Within SevenNet-l3i5 (machine-learned potential), Ti (P6/mmm) is found to have a volume of 17 Å³ per atom. As measured, Ti (P63/mmc) has a volume of 17.66 Å³/atom (diffraction).